Calculated properties

half-Heusler BiNiLu [F$\bar{4}$3m] (biaxial ε$_{∥}$ = -0.5%, (001) plane) was studied in PBEsol (remark: without LO-TO splitting), where its maximum zone-center phonon frequency (no LO-TO splitting) equals 186 cm-1.
Within PBE+D3(BJ), MoNbSe$_{3}$S [P3m1] is found to have a lattice parameter a of 3.320 Å, a lattice constant c of 12.43 Å, a ρ$_{calc}$ of 6.406 g/cm^3, an average nearest-neighbour interatomic distance of 2.517 Å, a minimum first-shell coordination distance d$_{min}$ of S of 2.454 Å and a maximum distance from S to its first-shell neighbors of 2.454 Å.
Within r2SCAN, Ga$_{5}$In$_{5}$NiLa$_{2}$ [I$\bar{4}$m2] (biaxial ε$_{∥}$ = +1.6%, (001) plane) is found to have a computed energy band gap of 0.00 eV.
Within PET-OMAD-S (machine-learned potential), lutetium orthotantalate [P2/c] (biaxial ε$_{∥}$ = +3%, (001) plane) is found to have a ΔE vs. the undeformed cell of 12.53 meV atom⁻¹ and an average in-plane stress (σ$_{xx}$ + σ$_{yy}$)/2 (tensile > 0) of 4.604 GPa.
Within WC, HfGeSiSe6 [P2] (remark: doubtful: it includes the strain energy of another functional's geometry) is found to have a formation enthalpy of -0.27 eV atom⁻¹.
Within PBE, Nb3AsP2 [Cm] (Cm order with 25% unlike pairs) is found to have an average DOS within approximately ±0.4 eV of the Fermi level of 0.287 states/eV per atom.
greenockite (cadmium(II) sulfide) was studied in PBEsol, where its ρ$_{calc}$ equals 4.873 g/cm^3, its average nearest-neighbour interatomic distance equals 2.518 Å, its lattice parameter a equals 4.119 Å, its lattice constant c equals 6.703 Å and its average distance from the S site to its 4 nearest neighbors equals 2.519 Å. As measured, it has a density of 4.82 g/cm³ (greenockite, hexagonal) and a = 4.136, c = 6.713 Å (hexagonal).
nickel was studied in PET-OMat-S (machine-learned potential), where its bulk modulus equals 207 GPa. When it is measured, the bulk modulus is 186 GPa (isothermal).
ZnCd$_{2}$MgO$_{4}$ [P3m1] was studied in PBE, where its harmonic average of the effective mass of holes over crystal directions equals 0.351 m_e.
Ni$_{2}$FeMn [Pmm2] was studied in PBEsol, where its magnetic moment equals 1.21 Bohr magnetons per atom.
Within HSE06@PBE, ordered Si$_{0.5}$Ge$_{2.5}$N$_{4}$ [Pm] (+1.6% biaxial strain in (001), no Poisson relaxation) is found to have a computed minimum direct energy gap of 3.680 eV.
Within PET-OMat-S (machine-learned potential), NiFe [R-3m] is found to have an E − E(CsCl-type) of -87.57 meV atom⁻¹.
Within PBEsol, FeCo$_{3}$ [C2/m] (biaxial ε$_{∥}$ = +1.2%, (001) plane) is found to have a magnetic moment of 1.82 Bohr magnetons per atom.
Within PBEsol, a sheet of CuTe2Br is found to have an average nearest-neighbour interatomic distance of 2.472 Å, an out-of-plane distance between the outermost atoms of 3.059 Å, a lattice parameter a of 5.136 Å, a b lattice parameter of 8.103 Å and an average distance from the Br site to its 2 nearest neighbors of 2.433 Å.
Within r2SCAN, Cu2HgCl4 [I-42m] is found to have a computed minimum direct energy gap of 0.194 eV.
Pd$_{5}$Co$_{2}$Fe [Pm] was studied in PBEsol, where its magnetic moment equals 1.03 Bohr magnetons per atom.
A freestanding sheet of tin ditelluride was studied in MS2, where its average DOS within approximately ±0.2 eV of the Fermi level equals 0.407 states/eV per atom.
Within LDA, FeCo2 [P-6m2] (at 4 GPa) is found to have an average DOS within approximately ±0.2 eV of the Fermi level of 1.502 states/eV per atom, an electron spin polarization in an energy window around E$_{F}$ of 1.26 % and a largest atomic spin magnetic moment of 1.411 Bohr magnetons.
A freestanding sheet of Sc$_{2}$SbAsSe$_{3}$Te$_{3}$ was studied in PBEsol (remark: doubtful), where its E$_{vac}$ − E$_{CBM}$ equals 4.16 eV.
spinel GeFe$_{2}$O$_{4}$ (biaxial ε$_{∥}$ = +1.2%, (110) plane) was studied in PBEsol, where its average volume per atom equals 10.5 A^3/atom. In experiments on unstrained GeFe2O4 (Fd-3m), the volume is 10.63 Å³/atom (diffraction).
Within PET-OMat-S (machine-learned potential), Sn$_{4}$Au$_{2}$NiCo [P2/m] (biaxial ε$_{∥}$ = +2%, (100) plane) is found to have an average volume per atom of 20.5 A^3/atom.
NbTaLi$_{2}$O$_{6}$ [R3] (biaxial ε$_{∥}$ = +0.8%, (0001) plane) was studied in PET-MAD-S 1.6 (machine-learned potential), where its average volume per atom equals 10.6 A^3/atom.
Within r2SCAN, rutile titania [P4$_{2}$/mnm] (+3% biaxial strain in (100), no Poisson relaxation) is found to have a lowest q = 0 optical phonon frequency ν$_{opt}$ (minus sign if imaginary) of -187.5 cm-1.
Within rVV10, Nb$_{2}$Si$_{4}$C$_{5}$ [R$\bar{3}$m] is found to have a ρ$_{calc}$ of 4.655 g/cm^3, an average nearest-neighbour interatomic distance of 1.975 Å, a lattice parameter a of 3.106 Å, a lattice constant c of 45.88 Å and an average distance from the Nb site to its 3 nearest neighbors of 2.155 Å.
Within PBE+D3(BJ), ordered W$_{0.25}$Mo$_{0.75}$S$_{2}$ [Pmm2] (biaxial ε$_{∥}$ = -1%, (010) plane) is found to have a lattice parameter a of 3.118 Å, a b lattice parameter of 12.13 Å, a lattice constant c of 5.401 Å, a ρ$_{calc}$ of 5.921 g/cm^3, an average nearest-neighbour interatomic distance of 2.394 Å and a minimum first-shell coordination distance d$_{min}$ of Mo of 2.392 Å.
Within Tersoff (force field), ordered Si$_{0.5}$Ge$_{0.5}$ [Pmm2] (biaxial ε$_{∥}$ = +3%, (001) plane) is found to have an average volume per atom of 22.0 A^3/atom.
Within PBEsol, a sheet of HfPtSe2Te2 (+1.5% biaxial strain in its plane) is found to have a computed energy band gap of 0.24 eV.
WTaC$_{2}$ [R$\bar{3}$m] was studied in PBE, where its average volume per atom equals 10.9 A^3/atom.
Within r²SCAN+rVV10, Zr$_{2}$CN [P$\bar{3}$m1] is found to have an average DOS within approximately ±0.4 eV of the Fermi level of 0.220 states/eV per atom.
Within r²SCAN+rVV10, AlMo$_{3}$C$_{2}$ MAX phase (biaxial ε$_{∥}$ = +2.4%, (0001) plane) is found to have a computed energy band gap of 0.00 eV.
Within B3LYP, Li2BiNbO6 [Amm2] (-3% uniaxial strain along [010]) is found to have a computed energy band gap of 2.04 eV.
Within HSE06@PBE, HP3-silicon(IV) sulfide (biaxial ε$_{∥}$ = +0.8%, (001) plane) is found to have a computed energy band gap of 4.37 eV.